HSE06@PBE predicts that a 2D slab of WSeS [C2/m] (1-layer) has a calculated Eg of 2.3 eV. Measurements on WSeS (P3m1) find an optical gap of 1.84 eV (film, 1 layer, photoluminescence band centre).
PBEsol predicts that the Ti2CN(11-20) surface [R-3m] (slab thickness = 6.0 Å) has a work function of 3.4 eV.
PBE gives GaAlPSb [P3m1] (remark: doubtful) an elastic stiffness constant C44 of 27.83 GPa, a Hill-averaged Poisson ratio of 0.265, a Vickers hardness (empirical model) of 4.734 GPa, a polycrystalline longitudinal sound velocity of 4.909 km s⁻¹, a transverse acoustic velocity vT in polycrystalline form of 2.775 km s⁻¹ and a θD^el of 312.5 K.
PBEsol gives Zn2HgSeTe2 [Imm2] (remark: doubtful: the gap is so narrow that the bands may be inverted) an orientationally averaged effective hole mass (harmonic average) of 0.070 m₀.
HSEsol predicts that SnCeSr2O6 [P4/mmm] has a calculated Eg of 4.5 eV.
PBEsol predicts that the (010) surface of Ge2BiSbTe5 [Cm] (12.1 Å film) has a γ_surf of 0.2 J m-2.
PET-MAD-S 1.6 (machine-learned potential) gives ε-TaN [P-62m] a V/N of 11 A^3/atom. Measurements on TaN (P-62m) find a volume of 11.34 Å³/atom (diffraction).
MACE-MPA-0 (machine-learned potential) predicts that the neutral O_i defect in Be4CdS3Se2 [Cm] (30-atom simulation cell, with respect to the elemental phases) has an E_f of -1.3 eV.
r²SCAN predicts that a 2D slab of TaBiS4 [Cm] (1-layer) (remark: doubtful: it includes the strain energy of another functional's geometry) has an E_form of -0.6 eV per atom.
LDA predicts that the neutral V_Si defect (next to 1 Ge, 1 Mo, 4 Si and 4 W) in MoWGeSi3 [P4mm] (simulation box of 24 atoms) has a mean outward displacement of first-shell atoms from the defect site of -0.033 Å and a maximum host-atom displacement of 0.178 Å.
PBEsol predicts that Ca2CuO3 [Immm] has a cell length a of 3.236 Å, a lattice constant b of 3.781 Å, a c-axis length of 12.04 Å, a crystal density of 4.323 g/cm^3, an average nearest-neighbour interatomic distance of 2.038 Å and a min. internuclear distance of 1.890 Å. In experiments on it, a = 3.259, b = 3.779, c = 12.239 Å (diffraction, on the paper's own axes) and the density is 4.21 g/cm³ (single crystal, X-ray density).
SevenNet-l3i5 (machine-learned potential) predicts that wolframite-type TaScO4 has a V/N of 12 A^3/atom.
PBEsol gives the PbSi2Ge3(010) surface [Imm2] (slab thickness = 18.4 Å) a work function of 4.7 eV.
PBE predicts that a (010) surface slab of HfO2 (approximately 8 Å thick, with Ti on the outermost Hf sites) has a conduction band minimum below the vacuum level of 2.6 eV.
PBE gives the (100) surface of In4GaP2As3 [Imm2] (4.2 Å film) a calculated Eg of 1.3 eV.
Stillinger-Weber (force field) predicts that zinc blende CdS [F-43m] has a V/N of 25 A^3/atom. Experiment gives it a volume of 24.81 Å³/atom (diffraction).
PBEsol predicts that the (10-10) surface of wurtzite CdTe [P63mc] (11.9 Å film) has a calculated minimum direct energy gap of 1.220 eV. As measured, CdTe (wurtzite, P63mc) has a band gap of 1.53 eV (nanostructure, micro-photoluminescence).
PBE predicts that the (100) surface of WAlBi [I4mm] (7.0 Å film) has an average nearest-neighbour interatomic distance of 2.616 Å, a film thickness t from the outermost nuclear positions of 8.222 Å and a min. internuclear distance of 2.348 Å.
MACE-MPA-0 (machine-learned potential) predicts that the Cu2NiPt(110) surface [Pmm2] (slab thickness = 8.5 Å) has a γ_surf of 1.4 J m-2.
PBEsol predicts that LiAg2Ga [Fm-3m] has a DOS within ~0.2 eV of EF of 0.278 states/eV per atom and a mean Fermi velocity ⟨vF⟩ of 11.94 10⁵ m/s.
PW91 gives the (001) surface of Ta3Ge2Si4 [C2] (20.0 Å film) a DOS within ~0.2 eV of EF of 0.561 states/eV per atom.
rev-vdW-DF2 predicts that the ordered Cd0.5Zn0.5Te(11-20) surface [P3m1] (slab thickness = 8.8 Å) has a conduction band minimum below the vacuum level of 3.7 eV.
PBEsol gives the B2 AlCo(110) surface (slab thickness = 6.0 Å) a work function of 4.9 eV.
PBE predicts that the (11-20) surface of In5P3Sb2 [R3m] (4.3 Å film) has a calculated Eg of 1.5 eV.
PBE predicts that Rh2CoIr3HfAs4 [Pm] has a V/N of 15 A^3/atom.
LDA gives the CdPbSSe(11-20) surface [R3m] (slab thickness = 6.0 Å) a conduction band minimum below the vacuum level of 3.9 eV.
PET-OMat-S (machine-learned potential) gives ordered Al0.5Ga0.5N [P-4m2] an E_form of -1.0 eV per atom.
PBEsol gives the Al3CuPtTi(010) surface [Amm2] (slab thickness = 3.7 Å) a DOS within ~0.2 eV of EF of 0.736 states/eV per atom.
PBEsol predicts that GaZnHf [P-62m] has a V/N of 16 A^3/atom.
LDA predicts that ordered Hf0.8Zr0.2N [Immm] (remark: doubtful: it includes the strain energy of another functional's geometry) has an E_form of -2.1 eV per atom.
PBEsol gives the rock salt CaSe(110) surface (slab thickness = 6.3 Å) a γ_surf of 0.9 J m-2.
r²SCAN predicts that the neutral Co_Hf defect in NiCoHfSi2 [C2/m] (simulation box of 30 atoms) has a mean outward displacement of first-shell atoms from the defect site of 0.002 Å and a maximum host-atom displacement of 0.055 Å.